BLYP gives Ag1 Ni1 Pd3 (No. 15) (remark: doubtful: it includes the strain energy of another functional's geometry) an alloy formation enthalpy from the Immm parent compounds Pd4Ag and Ni4Ag of 9.819 meV/atom.
PET-OMAD-S+D3(BJ) (machine-learned potential) gives Cu1 Ge1 In1 S4 (No. 82) a V/N of 20.7 Å3/atom.
MACE-MPA-0 (machine-learned potential) gives HgPb2I4 (C2/m) a V/N of 57.3 Å3/atom.
r2SCAN meta-GGA predicts that Ba1 Mg3 Te4 (No. 123) has a computed VBM–CBM gap of 0.65 eV.
r2SCAN meta-GGA predicts that rock-salt BaTe (Fm-3m) has a lattice thermal conductivity (κxx + κyy + κzz)/3 at room temperature of 8.592 W/mK and a lattice thermal conductivity (κxx + κyy + κzz)/3 at room temperature with one isotope per element of 8.898 W/mK.
rev-vdW-DF2 gives Ge1 Si1 Ta1 (No. 65) an electronic DOS in a window of about ±0.2 eV centered on the Fermi energy of 0.293 states/eV per atom.
DFT (PBEsol) gives Li1 Sb4 Y2 (No. 115) a C33 of 77.55 GPa, a C44 of 24.96 GPa, a ν (Hill average) of 0.289, a longitudinal wave speed cL in a polycrystal of 3.935 km/s, an aggregate shear-wave velocity VS of 2.142 km/s and a Debye characteristic temperature from elastic data of 244.4 K.
As measured, CdTiO3 (Pna21) has a volume of 11.03 Å³/atom (diffraction). r2SCAN meta-GGA predicts that perovskite CdTiO3 (No. 62) has a V/N of 11.0 Å3/atom.